compound	space group	case	theory	volume [Å^3/atom]	experiment
Pd2Se3S	P2_1	(001) biaxial strain, ε = -1.5%	rev-vdW-DF2	21	-
NdOI	P4/nmm	at 4 GPa	PBE+D3(BJ)	22	-
Bi2O2Te	I4/mmm	-	CHGNet 0.3.0 (machine-learned potential)	21	-
Ca3WO6	R-3	-	r2SCAN	14	Ca3WO6 (P21/c): volume 12.91 Å³/atom (diffraction)
B1 InN	-	-	LAK	13	InN (P63mc): volume 15.39 Å³/atom (diffraction)
IrNi5Cu2Al8	Cmmm	-2.4% uniaxial strain along [100]	PET-OMat-S (machine-learned potential)	13	-
Al3AsSb2	P3m1	-	PBE	28	-
HfPtSi	F-43m	(110) biaxial strain, ε = +1%	PBE	19	unstrained HfPtSi (Pnma): volume 15.91 Å³/atom (diffraction)